According to G0W0 from r2SCAN (with r2SCAN's spin-orbit coupling added), Hg3Cd4O6(OH)Cl (C2/m) has a calculated smallest direct gap from G0W0 with spin-orbit coupling of 2.49 eV and a calculated E_g,dir − E_g (G0W0+SOC) of 0.02 eV.

According to r²SCAN, ordered CaHf0.25Zr0.75S3 (R3) has a shear modulus G of 27 GPa and an elastic modulus of 71 GPa.

At the r2SCAN, against HSE06's band edges level, Pb at the Bi position (PbBi) in YBi3O6 (R-3) shows a donor transition level below the conduction band minimum of 2.46 eV, an ionisation energy of the defect's deepest level with respect to the closer band edge of 1.04 eV and an E_A − E_V of the dopant of 1.04 eV.

At the r²SCAN level, Ba3MgTiWO9 (P6_3mc) shows an E_f of -3.13 eV per atom.

According to r²SCAN, Nb9O (P-3m1) has a density ρ of 8.35 g/cm^3, a decomposition energy ΔE_d (compound minus competing phases) of 43 meV atom⁻¹, an atomization energy per atom of 6.47 eV per atom and a DOS(E_F) of 0.91 per eV per atom.

At the HSEsol level, Si2(CN2)N2 (Aea2) shows an E_f of -0.77 eV per atom.

At the the study of a defect (r2SCAN+rVV10, against HSE06's band edges, with one trapped carrier's self-interaction removed) level, Ge on As's site in Al5As3S3 (Pna21) shows a defect formation energy E_f (E_F at midgap, most favorable chemical potentials) of 0.84 eV.

At the r2SCAN+rVV10 level, Ca2SnON2 (P-3m1) shows a total magnetic moment per atom of 0.00 Bohr magnetons per atom.

Measurements on Co2MnGe (Fm-3m) find a formation enthalpy of -126.4 kJ/mol (powder, 298 K, high-temperature direct synthesis calorimetry). According to r²SCAN, Co2MnGe (Cmcm) has an E_f of -0.22 eV per atom.

According to r²SCAN, a (101)-oriented LaNiPdP2 surface (P4/nmm) (no spin) has an E_vac − E_F of 2.89 eV.

At the r²SCAN level, MgMnSc4S8 (F-43m) (remark: the magnetic order is undecided) shows a maximum atomic magnetic moment μ_max of 4.24 Bohr magnetons, a magnetization of 0.19 T and an energy gain of the FM state over the most stable alternative spin configuration of -6 meV per magnetic atom.

According to r2SCAN+rVV10, Ca2PbSnSe4 (Imm2) has a total magnetic moment per atom of 0.00 Bohr magnetons per atom.

According to HSE, La3YO6 (R-3) has a calculated E_g^dir of 5.39 eV, a density ρ of 5.75 g/cm^3 and a decomposition energy ΔE_d (compound minus competing phases) of 1 meV atom⁻¹.

Experimentally, BN (P63/mmc) has a density of 2.27 g/cm³ (hexagonal, ceramic, sintered) and a cohesive energy of 6.6 eV per atom (hexagonal). According to r²SCAN, boron nitride (P6_3/mmc) has a density ρ of 2.19 g/cm^3, a decomposition energy ΔE_d (compound minus competing phases) of -1219 meV atom⁻¹ and an atomization energy per atom of 6.87 eV per atom.

According to r2SCAN+rVV10, La6PtI10 (P-1) has an E_f of -1.53 eV per atom.

According to r2SCAN+U, the (1-10) surface of Na2Ca6Mn8H3Si15BO45 (P1) has a specific surface energy of 0.83 J/m^2.

According to r²SCAN, interstitial O (O_i) in La2NiO4 (P4_2/ncm) has a binding energy of a single interstitial O atom of 0.57 eV, a relaxation volume of one O interstitial of -0.6 Å3, a change in the cell's net magnetic moment due to a single oxygen interstitial of 0.00 Bohr magnetons and an abs(ΔV) for one added O atom of 0.6 Å3.

According to HSEsol, K40Cu7AsO16Se8 (Fmm2) has a total magnetic moment per atom of 0.00 Bohr magnetons per atom.

According to r²SCAN, a (01-15)-oriented Zr2B2C surface (R-3m) has an E_vac − E_F of 3.89 eV.

According to r²SCAN, ordered Mg0.5Zn0.5Se (Pmc2_1) has a density ρ of 4.19 g/cm^3, a decomposition energy ΔE_d (compound minus competing phases) of 16 meV atom⁻¹ and an atomization energy per atom of 3.21 eV per atom.

According to r²SCAN, HfRu(CN)6 (Fm-3m) has an E_f of -0.18 eV per atom.

At the r²SCAN level, Al2Si2O7 (P4_32_12) shows a calculated E_g^dir of 5.53 eV.

At the r2SCAN+rVV10 level, Sc3Sb2Se (Immm) shows a cell volume per atom of 23.5 Å^3/atom.

At the r2SCAN+rVV10 level, KInSb2 (P4_2/mnm) shows a total magnetic moment per atom of 0.00 Bohr magnetons per atom.

According to r²SCAN, a (001)-oriented BaCoGa6 surface (P4/mmm) has an E_vac − E_F of 2.33 eV.

According to r²SCAN, PrMg35B72 (P6/mmm) has a density ρ of 2.81 g/cm^3, a decomposition energy ΔE_d (compound minus competing phases) of 28 meV atom⁻¹ and a DOS(E_F) of 0.23 per eV per atom.

At the r2SCAN+rVV10 level, LaAgTe2 (P21/c) shows a cell volume per atom of 29.8 Å^3/atom.

At the r2SCAN+rVV10 level, HgMo2Te4 (P-3m1) shows a decomposition energy ΔE_d (compound minus competing phases) of 11 meV atom⁻¹.

At the r2SCAN+U level, Na1.5Li1.5CrF6 garnet shows an E_f of -3.13 eV per atom.

At the r²SCAN level, Ca5Si4B30 (Pmma) shows a total magnetic moment per atom of 0.00 Bohr magnetons per atom.

At the r²SCAN level, Mn4Fe4Si7 (I4/mmm) shows a total magnetic moment per atom of 1.16 Bohr magnetons per atom.

At the r²SCAN level, a (10-11)-oriented Al15WO24 surface (R32) shows a specific surface energy of 2.23 J/m^2.